Computed values

Nb2CO2 (space group R-3m)
functional: MACE-MPA-0 (machine-learned potential)
remark: doubtful: it includes the strain energy of another functional's geometry
E_f: -1.74 eV per atom

HfMoVS6 (space group P312)
functional: sX-LDA
maximum site-projected spin moment: 1.961 μB

Ba4Ta2O9 (space group P6_3/m), -1.2% uniaxial strain along [1-100]
functional: DFT-HSE06
mean transverse normal strain: 0.410 %

ZrAg6Al (space group P4/mmm)
functional: DFT-HSE06
remark: without LO-TO splitting
highest phonon wavenumber at q = 0 (without LO–TO splitting): 239 cm-1

Fe4Al (space group I4/m)
functional: DFT-r2SCAN
atomic volume: 12.3 Å^3/atom

Sr2TeCl2 (space group P-3m1)
functional: r2SCAN+D3(BJ)
c33: 52.86 GPa
c44: 26.83 GPa
Poisson's ratio (Hill): 0.292
v_L (polycrystal): 3.985 km s⁻¹
transverse elastic wave velocity in the polycrystal: 2.162 km s⁻¹
θ_D from the mean sound velocity: 227.0 K

Zn3Hg2S4Se (space group I-4m2)
functional: DFT (LDA)
calculated band-gap energy: 0.40 eV

RuFe2ZnC (space group P4/mmm), +2.4% uniaxial strain along [001]
functional: DFT-PBEsol
DOS near E_F (about ±0.2 eV): 0.685 states/eV per atom
spin polarization ratio near the Fermi energy: -46.02 %
maximum site-projected spin moment: 1.878 μB
magnetocrystalline anisotropy energy (positive for an easy axis): 0.270 meV atom⁻¹
magnetocrystalline anisotropy constant K (K > 0 for an easy axis): 3.793 MJ/m³
m_L (most magnetic element): 0.061 μB

TaPt (space group Pm-3m)
functional: mBEEF
DOS near E_F (about ±0.2 eV): 1.271 states/eV per atom
Fermi-surface average of v_F: 4.833 10⁵ m/s

CdHgSSe (space group P3m1)
functional: Stillinger-Weber (force field)
remark: without LO-TO splitting
highest phonon wavenumber at q = 0 (without LO–TO splitting): 344 cm-1

Ba3Mg6Pt3Ag2Au (space group Fmm2), -1.5% biaxial strain in the (010) plane
functional: PET-OMAD-S (machine-learned potential)
elastic strain energy: 2.915 meV atom⁻¹
mean biaxial stress (tension positive): -1.292 GPa

C5H4F2OS2 (space group C2/c), +1% biaxial strain in the (100) plane
functional: rVV10
remark: doubtful
orientationally averaged effective hole mass (harmonic average): 3.233 m0

BaMnAlIn2 (space group P4/mmm)
functional: DFT-HSE06
calculated band-gap energy: 0.00 eV

Ni2GeS4 (space group Fd-3m), +1.5% biaxial strain in the (001) plane
functional: PBEsol+DMFT
highest long-lived on-site d-electron moment in the paramagnetic (PM) phase: 0.545 μB
max. d-shell μ_inst: 1.175 μB
quasiparticle mass renormalization: 1.998

MnPd2Ag (space group P4/mmm), at 16 GPa
functional: PBEsol+DMFT
highest long-lived on-site d-electron moment in the paramagnetic (PM) phase: 3.979 μB
max. d-shell μ_inst: 4.068 μB

CsSe3 (space group P-1)
functional: DFT-PBEsol
calculated smallest valence-to-conduction band gap at the same k-point: 0.839 eV

LuInCl6 (space group C2)
functional: HSE06+D3
density: 3.597 g/cm^3
average nearest-neighbor distance: 2.540 Å

CaCuAsF (space group P4/nmm), -1% uniaxial strain along [100]
functional: PET-OMat-S (machine-learned potential)
elastic strain energy: 0.467 meV atom⁻¹
uniaxial stress σ (positive in tension): -0.875 GPa

Cd6ZnS2Se5 (space group R3m)
functional: DFT-HSE06
calculated band-gap energy: 1.61 eV

K4BeAsP (space group R3m)
functional: DFT-r2SCAN
remark: doubtful
orientationally averaged effective hole mass (harmonic average): 2.833 m0

Nb5Pd (space group Cmmm)
functional: DFT-r2SCAN
DOS near E_F (about ±0.2 eV): 0.808 states/eV per atom

Ni6ZnIn (space group P-6m2), no spin
functional: DFT-r2SCAN
DOS near E_F (about ±0.2 eV): 1.577 states/eV per atom
energy with respect to the ferromagnetically initialized state: 34.90 meV per Ni atom

M'-YTaO4 (space group P2/c), +3.6% shear strain between [100] and [010]
functional: sX-LDA
calculated smallest valence-to-conduction band gap at the same k-point: 5.736 eV
lab value: unstrained YTaO4 (C2/c): optical gap = 5.0 eV (single crystal, absorption edge from Tauc plots of polarized transmittance)

FePt3 (space group R-3m)
functional: r2SCAN+rVV10
total magnetic moment per atom: 1.01 μB per atom
lab value: Fe0.25Pt0.75 (alloy, Fm-3m): saturation moment per atom = 0.94 μB (4.2 K, magnetization)